Simulation summary

compound, theory, cell volume per atom [Å³ per atom], experiment
wurtz-stannite Cu2MgSiS4, DFT-PBE, 19, "volume = 18.83 Å³/atom (293 K, diffraction)"
cubic TiBr4, r2SCANh, 38, volume = 35.67 Å³/atom (diffraction)